{"formula": "GaSe2", "sg": "P-1, no. 2", "xc": "DD-RSH-CAM with spin-orbit coupling", "calculated E_gap [eV]": 1.75}
{"formula": "Mg2HgTe3", "sg": "Imm2, no. 44", "xc": "HSE06 hybrid DFT", "calculated E_gap [eV]": 2.04}
{"formula": "Sc3MgRu2", "sg": "P4/mmm, no. 123", "xc": "GGA-PBEsol", "calculated E_gap [eV]": 0.00}
{"formula": "Zr24RuW7N48", "sg": "Cm, no. 8", "xc": "HSE06 hybrid DFT", "calculated E_gap [eV]": 1.68}
{"formula": "Mg2Al2Te2S3", "sg": "P-3m1, no. 164", "xc": "HSE06 hybrid DFT", "calculated E_gap [eV]": 2.96}
{"formula": "Sc5Pt3", "sg": "P63/mcm", "xc": "r2SCAN meta-GGA", "calculated E_gap [eV]": 0.00}
{"formula": "Sr8As5I", "sg": "I-4, no. 82", "xc": "G0W0 with spin-orbit coupling", "calculated E_gap [eV]": 2.39}
{"formula": "SrSb2", "sg": "P21/m, no. 11", "xc": "HSE06 hybrid DFT", "calculated E_gap [eV]": 0.00}
{"formula": "Rb2NaYCl6", "sg": "Fm-3m", "xc": "DD-r2SCANH with spin-orbit coupling", "calculated E_gap [eV]": 8.52}
{"formula": "Hf4Al3", "sg": "P6/mmm, no. 191", "xc": "r2SCAN+rVV10", "calculated E_gap [eV]": 0.00}
{"formula": "Sc2Fe3Al", "sg": "P63/mmc", "xc": "r2SCAN meta-GGA", "calculated E_gap [eV]": 0.00}
{"formula": "CuTi2O5", "sg": "C2/c, no. 15", "xc": "HSE06 hybrid DFT", "calculated E_gap [eV]": 3.50}
{"formula": "KGe2N3", "sg": "Cmc21, no. 36", "xc": "r2SCAN meta-GGA", "calculated E_gap [eV]": 2.29}
{"formula": "InSn2Sb", "sg": "I-42d, no. 122", "xc": "r2SCAN+rVV10", "calculated E_gap [eV]": 0.00}
{"formula": "Nb3Te2", "sg": "I4/mmm, no. 139", "xc": "optB86b-vdW", "calculated E_gap [eV]": 0.00}
{"formula": "MgZn4O5", "sg": "P3m1, no. 156", "xc": "DD-RSH-CAM with spin-orbit coupling", "calculated E_gap [eV]": 4.35, "measured": "Zn0.8Mg0.2O (alloy, wurtzite, P63mc): optical gap = 3.75 eV (film, 300 K, nominal composition, Mg fraction 0.1725 by EDX, Tauc plot of absorption)"}
{"formula": "Ga3AsTeSe2", "sg": "Cm, no. 8", "xc": "G0W0 with spin-orbit coupling", "calculated E_gap [eV]": 1.22}
{"formula": "MgCdZn2Te4", "sg": "I-42m, no. 121", "xc": "HSE06+D3", "calculated E_gap [eV]": 2.37}
{"formula": "HfNbO4", "sg": "C2/m", "xc": "G0W0 with spin-orbit coupling", "calculated E_gap [eV]": 1.76}
{"formula": "Rb2Te5", "sg": "C2/m, no. 12", "xc": "HSE06+D3", "calculated E_gap [eV]": 0.67}
{"formula": "skippenite (Bi2TeSe2)", "sg": "R-3m, no. 166", "xc": "G0W0 with spin-orbit coupling", "calculated E_gap [eV]": 0.23, "measured": "Bi2TeSe2 (alloy, R-3m): band gap = 0.25 eV (ARPES at 10-80 K)"}
{"formula": "NaZnP", "sg": "P4/nmm, no. 129", "xc": "HSE06 hybrid DFT", "calculated E_gap [eV]": 1.77}
{"formula": "Zn2Mo3O8", "sg": "P63mc, no. 186", "xc": "r2SCAN meta-GGA", "calculated E_gap [eV]": 1.92, "measured": "band gap = 1.75 eV (polar hexagonal A2Mo3O8 (kamiokite type), single crystal, optical transmittance)"}
{"formula": "BaPt2Al", "sg": "Pnma, no. 62", "xc": "r2SCAN meta-GGA", "calculated E_gap [eV]": 0.00}
{"formula": "BaAg2SiS4", "sg": "I222", "xc": "r2SCAN+rVV10", "calculated E_gap [eV]": 1.31, "measured": "BaAg2SiS4 (tetragonal, I-42m): band gap = 2.2 eV"}
{"formula": "Ba16Hf3Ti12SiO48", "sg": "I4mm, no. 107", "xc": "HSE06 hybrid DFT", "calculated E_gap [eV]": 3.41}
{"formula": "orthorhombic perovskite CaTiO3", "xc": "an optimally tuned hybrid", "calculated E_gap [eV]": 4.24, "measured": "band gap = 3.56 eV (perovskite)"}
{"formula": "MgHg4Te5", "sg": "I-4, no. 82", "case": "start: HSE06", "xc": "GW (G0W0 from HSE06)", "calculated E_gap [eV]": 0.77}
{"formula": "LaHBr", "sg": "R-3m", "xc": "r2SCAN+D4", "calculated E_gap [eV]": 0.00}
{"formula": "Ag8Hg3RhGe4Te8S8", "sg": "P1, no. 1", "xc": "r2SCAN meta-GGA", "calculated E_gap [eV]": 0.00}
{"formula": "LiCu15Al16Se24S8", "sg": "P1, no. 1", "xc": "B3LYP", "calculated E_gap [eV]": 2.71}
{"formula": "TiO(SO4)", "sg": "C2/c, no. 15", "xc": "an optimally tuned hybrid", "calculated E_gap [eV]": 4.86}